Relaxed structures from a DFT study of Be on Al's site in MgAl2O4 (Fd-3m)

They can include metastable forms and reference structures, such as a clean host or a free molecule. Learned potentials proposed many of the starting structures, and made any amorphous part.

A periodic cell (Al23BeMg12O48, atomic moments summing to 0.9 μB), relaxed in r2SCAN with forces of up to 0.23 eV/Å left:
84
Lattice="-8.0847 -4.0424 4.0424 -4.0424 4.0424 8.0847 -4.0424 8.0847 -4.0424" pbc="T T T"
Al -4.036 6.038 -2.031
Al -6.057 8.08 -2.029
O -5.948 6.166 -1.918
O -9.992 3.93 -0.108
O -4.15 6.168 -0.112
O -5.944 7.974 -0.117
Al -2.014 2.018 -0.005
Al -8.086 4.043 0.003
Al -6.06 6.062 -0.005
O -3.925 1.908 0.11
O -6.17 4.155 0.112
O -7.969 5.946 0.094
Mg -7.072 1.008 1.011
Mg -11.111 5.049 1.01
Mg -7.055 9.116 0.998
O -3.926 0.109 1.907
O -10.222 1.91 1.933
O -2.126 1.907 1.907
O -7.976 4.169 1.922
O -6.174 5.963 1.906
Al -4.039 2.023 2.018
Al -6.065 4.05 2.02
Al -8.083 6.09 2.03
O -8.24 7.947 1.957
Al -10.096 8.091 2.028
O -8.181 -0.113 2.137
O -5.952 2.138 2.129
O -12.233 3.922 2.119
O -4.152 3.936 2.129
O -10.007 6.167 2.143
Mg -5.049 -1.005 3.033
Mg -9.094 3.035 3.029
Mg -5.05 7.068 3.023
O -8.19 -1.913 3.938
O -9.999 -0.113 3.934
O -4.153 2.14 3.926
O -5.956 3.941 3.929
O -8.183 6.26 3.936
O -9.968 7.984 3.939
Al -8.089 0.001 4.047
Al -6.066 2.024 4.04
Al -12.119 4.039 4.036
Al -4.041 4.046 4.043
Al -10.108 6.076 4.034
O -6.184 0.114 4.135
O -10.203 4.164 4.149
O -12.016 5.955 4.148
O -7.979 1.915 4.15
O -6.05 8.229 4.196
O -7.943 9.984 4.155
Be -8.327 7.937 4.324
Mg -7.078 5.081 5.039
Mg -11.114 9.097 5.045
Mg -11.111 1.013 5.054
O -6.173 1.913 5.948
O -12.012 4.152 5.949
O -10.212 5.96 5.949
O -7.987 8.17 5.937
O -7.97 0.113 5.959
O -3.925 4.15 5.955
Al -8.08 2.026 6.056
Al -10.099 4.048 6.059
Al -12.123 6.067 6.063
Al -14.14 8.082 6.065
Al -6.068 8.083 6.06
O -9.991 2.138 6.171
O -8.19 3.943 6.164
O -14.027 6.172 6.172
O -5.947 6.172 6.173
O -12.23 7.976 6.167
Mg -9.095 -1.01 7.069
Mg -5.039 3.008 7.07
Mg -9.098 7.066 7.088
O -8.19 2.135 7.967
O -9.99 3.935 7.97
O -12.219 6.183 7.974
Al -10.101 2.023 8.083
Al -8.077 4.043 8.079
Al -14.151 6.045 8.086
O -10.212 0.111 8.194
O -12.013 1.911 8.196
O -6.163 4.144 8.19
O -10.21 1.909 9.995
Al -12.122 2.022 10.11
